crystal & space group & system & method & remark & result & experimental value \\
\hline
InSb & Cmcm & +2% biaxial strain in the (100) plane, other dimensions held & MS-PBEl & - & density of states within about 0.4 eV of the Fermi level 0.409 states/eV per atom; energy relative to the unstrained cell 7.577 meV/atom; mean in-plane stress, positive in tension 1.852 GPa & - \\
B$_{5}$PAs$_{3}$Sb & R3m & -0.5% biaxial strain in the (0001) plane & r2SCAN & - & hole mass (harmonic mean over directions) 0.281 m_e; energy relative to the unstrained cell 0.842 meV/atom; mean in-plane stress, positive in tension -1.827 GPa & - \\
Mg$_{2}$Sn$_{2}$PAs$_{3}$ & Cc & - & MACE-MPA-0 (machine-learned potential) & - & shear modulus (Hill average) 14.00 GPa; Young's modulus (Hill average) 38.36 GPa; highest zone-centre vibration of the computed cell 342.3 cm⁻¹; energy relative to the C2 order 26.09 meV/atom; Poisson's ratio (Hill average) 0.370; longitudinal speed of sound in a polycrystal 4.080 km/s & - \\
Zr3Rh2PdAlIn2 & Amm2 & -2% biaxial strain in the (001) plane & BEEF-vdW & - & density of states within about 0.2 eV of the Fermi level 0.523 states/eV per atom & - \\
Ta$_{2}$Mo$_{5}$ & C2/m & on the lattice of V2Mo5 & HSE06 & - & bulk modulus 376 GPa & - \\
iodide of Millon's base (Hg$_{2}$NI) & - & - & r2SCAN & - & volume 28.6 Å³/atom & - \\
Sc2PdZn & Fm-3m & - & rev-vdW-DF2 & - & volume 18.1 Å³/atom & - \\
TiNbNi$_{2}$Zn$_{2}$ & P$\bar{3}$m1 & +1.5% biaxial strain in the (0001) plane, other dimensions held & PBEsol & - & density of states within about 0.2 eV of the Fermi level 0.484 states/eV per atom; energy relative to the unstrained cell 6.496 meV/atom; mean in-plane stress, positive in tension 5.996 GPa & - \\
CaCo$_{2}$O$_{3}$ & Cmmm & - & PBEsol & - & magnetic moment 0.49 μB/atom & - \\
Pt$_{6}$Co$_{5}$Si & Cmmm & - & EV93 & - & magnetic moment 0.95 μB/atom & - \\
Mg$_{4}$S$_{2}$SeTe & P3m1 & +1% biaxial strain in the (0001) plane & PBEsol & - & strain normal to the (0001) plane -1.157 % & - \\
purple plague (AuAl2) & Fm-3m & +2% biaxial strain in the (111) plane & SCAN & - & density of states within about 0.2 eV of the Fermi level 0.298 states/eV per atom; mean Fermi velocity 10.92 10⁵ m/s; energy relative to the unstrained cell 9.259 meV/atom; mean in-plane stress, positive in tension 4.410 GPa & - \\
SiBr$_{4}$ & I$\bar{4}$3m & at 1 GPa & PBEsol+D3(BJ) & - & hole mass (harmonic mean over directions) 1.345 m_e & - \\
Fe$_{2}$Sb$_{3}$ & R$\bar{3}$c & +1.5% biaxial strain in the (0001) plane, other dimensions held & r2SCAN+rVV10 & doubtful & orbital moment of the most magnetic element 0.097 μB; energy relative to the unstrained cell 3.536 meV/atom; mean in-plane stress, positive in tension 1.814 GPa & - \\
MgZn$_{5}$Se$_{6}$ & P3m1 & - & PBEsol & - & hole mass (harmonic mean over directions) 0.288 m_e; shear modulus (Hill average) 25.09 GPa; Young's modulus (Hill average) 66.30 GPa; elastic constant C11 98.75 GPa; elastic constant C12 47.62 GPa & - \\
Al2O3 & C2/m & - & PBEsol & - & volume 9.1 Å³/atom & Al2O3 (R-3c): volume 8.50 Å³/atom (diffraction) \\